Computed values

[a hybrid's calculation of manganese's light (HSE06 ΔSCF on r2SCAN+U's structure, scaled to measurement)] ZnBe2S3 (space group No. 36): luminescence energy of divalent manganese = 2.078 eV
[BEEF-vdW, on RPBE's structures] (131)-oriented Zr3ON surface (space group No. 12), slab: large: adsorption energy ΔE_H calculated with the BEEF-vdW functional = -0.60 eV
[hybrid DFT (HSE06)] AuScO2 (space group No. 194): mean atomic volume = 13.8 Å3/atom
[DFT (r2SCAN)] PbOs2O6 (space group No. 162): mean atomic volume = 14.0 Å3/atom
[r2SCAN+rVV10] Na3Zn2O4 (space group Pnnm) (remark: the magnetic order is undecided): magnetic moment = 0.00 μB per atom
[DFT (r2SCAN)] NiPdP (space group No. 189): formation energy = -0.47 eV atom⁻¹
[DFT (r2SCAN)] (112)-oriented TiPd5Ge surface (space group No. 123): surface energy per unit area = 1.52 J m-2
[hybrid DFT (HSE06)] Ca2Ga2Se5 (space group P-3m1): calculated energy gap = 0.88 eV